First-principles data

At the PET-OMAD-S (machine-learned potential) level, Ag1 Cu1 Hg1 Se1 Si1 Te3 (P1, No. 1) (using the NaAgHgSiSeTe$_{3}$ cell parameters) shows a minimum optical phonon frequency ω$_{min}$ at the Γ point (imaginary modes negative) of 25.76 cm-1.
At the PBEsol+SOC level, AcCuF6 (C2/m) shows a maximum local spin moment of 1.060 μB and a maximum absolute site-resolved orbital moment m$_{orb}$ of 0.097 μB.
According to DFT-PBEsol, zinc gallium telluride (P-42m, No. 111) (remark: without LO-TO splitting) has a highest-frequency Γ mode without LO–TO splitting of 226 cm-1.
At the PET-MAD-S 1.6 (machine-learned potential) level, magnesium carbonate (P321, No. 150) shows a volume of 9.4 Å³ per atom. Measurements on MgCO3 (R-3c) find a volume of 9.31 Å³/atom (diffraction).